Formula & Symmetry & Theory & Volume [Å³ per atom] & expt. \\
\hline
sodium antimony hexafluoride & R-3, No. 148 & r2SCAN+rVV10 & 14.0 & NaSbF6 (Fm-3m): volume = 17.13 Å³/atom (diffraction) \\
Al2O3 & P4/m & DFT-r2SCAN & 11.1 & Al2O3 (R-3c): volume = 8.50 Å³/atom (diffraction) \\
LaRuF7 & P21/c, No. 14 & r2SCAN+rVV10 & 13.3 & - \\
CoAlB3O7(OH) & Fmm2, No. 42 & DFT-r2SCAN & 7.1 & - \\
Mg2MoSe3 & P1, No. 1 & r2SCAN+rVV10 & 20.3 & - \\
Mg3Fe4Pd6ZnAl6 & Pmmm, No. 47 & DFT-r2SCAN & 14.0 & - \\
SrScCoRuAg & Cmcm, No. 63 & DFT-r2SCAN & 20.6 & - \\
HfTi10MnB24 & Cmmm & DFT-r2SCAN & 8.6 & - \\
CaNi2 & I41/amd, No. 141 & DFT-r2SCAN & 17.7 & - \\
CsRuO4(O2)Cl & P1, No. 1 & DFT-r2SCAN & 20.3 & - \\
In4Sb3 & R3m, No. 160 & r2SCAN+rVV10 & 32.3 & - \\
CaTiVCoCu & P-3m1, No. 164 & DFT-r2SCAN & 19.3 & - \\
CoGaGe2 & P-3m1, No. 164 & DFT-r2SCAN & 15.9 & - \\
Fe2Ga2Ge3 & C2/m & DFT-r2SCAN & 17.9 & - \\
Ni6AlSi & P4/mmm, No. 123 & DFT-r2SCAN & 10.7 & - \\
GeWTe3 & P-1, No. 2 & r2SCAN+rVV10 & 27.3 & - \\
MoMn2GeC & Cmcm, No. 63 & DFT-r2SCAN & 12.6 & - \\
Mn2B5 & P63/mmc, No. 194 & DFT-r2SCAN & 7.4 & - \\
MnVO4 & C2/c, No. 15 & r2SCAN+U & 12.2 & - \\
dizirconium carbide & R-3m, No. 166 & DFT-r2SCAN & 17.3 & - \\
Mn2CN & P-6m2, No. 187 & DFT-r2SCAN & 8.5 & - \\
TcClF3 & P21, No. 4 & r2SCAN+rVV10 & 16.7 & - \\
SrTaCu2As3 & P2221, No. 17 & r2SCAN+rVV10 & 21.0 & - \\
Ti3TcO8 & C222, No. 21 & DFT-r2SCAN & 11.6 & - \\